First-principles data

Sc2Ti2O7 [C2/m], +0.75% biaxial strain in the (010) plane by r2SCAN => conduction-band effective mass 3.23 mₑ
Ge3Si7 [Cm], -2.4% uniaxial strain along [010], other dimensions held by Tersoff (force field) => strain energy per atom 6.614 meV/atom, uniaxial stress (+ tensile, − compressive) -4.273 GPa
hexagonal AlBNAs [P-6m2, #187] by PBE+D4 => volume 15 Å³/atom
monoclinic CuRhCo6Ta4 [Cm, #8] by PBEsol => net magnetization 0.2 Bohr magnetons per atom
cubic TiSnPb2O6 [Fm-3m, #225], (001) in-plane biaxial strain of -1.5% by r2SCAN0 => calculated smallest direct gap 5.233 eV
monoclinic V6Rb2O13 [C2/m, #12] by PBE+U => lattice constant a 15.91 Å, b-axis length 3.895 Å, unit cell dimension c 9.073 Å, β (conventional cell) 100.4 deg
Na2Li2VO4 [Cmcm] by r2SCAN => net magnetization 0.1 Bohr magnetons per atom
zinc-blende gallium antimonide [F-43m, #216], -0.75% axial strain in the [110] direction by PBE => density ρ 5.318 g cm⁻³, mean nearest-neighbour distance 2.685 Å, minimum distance from Ga to its nearest neighbors 2.685 Å, longest Ga–X distance (X = first-shell neighbor) 2.690 Å, average transverse strain 0.188 % [observed: unstrained GaSb (F-43m): density 5.6137 g/cm³ (single crystal, 298 K)]
tetragonal In2SbBi [P4mm, #99] by LDA => frequency of the lowest Γ-point optical mode (negative values denote imaginary frequencies) 43.64 cm-1
tetragonal NbTaK2O6 [P4/mmm, #123], under 5 GPa pressure by LDA => volume 12 Å³/atom
orthorhombic HfTiPb2O6 [Pmm2, #25], (001) in-plane biaxial strain of -2% by optB88-vdW => strain energy per atom 7.564 meV/atom, mean in-plane stress (negative in compression) -4.038 GPa
Al3GaO6 [R3], +2% biaxial strain in the (0001) plane by GW (G0W0 from PBE) => calculated band gap 6.8 eV [observed: Al3GaO6 (alloy, R-3c): band gap 7.88 eV (film, XPS energy-loss onset)]